crystal & symmetry & method & result & observed \\
\hline
lithium peroxide & P$\bar{6}$2m & DFT-HSE06 & computed E$_g$^dir 5.20 eV & Li2O2 (P63/mmc): optical gap = 3.0 eV (powder, 295 K, UV/Vis diffuse reflectance) \\
KC3ON4H & C2/c & DFT-HSE06 & computed energy band gap 3.45 eV & - \\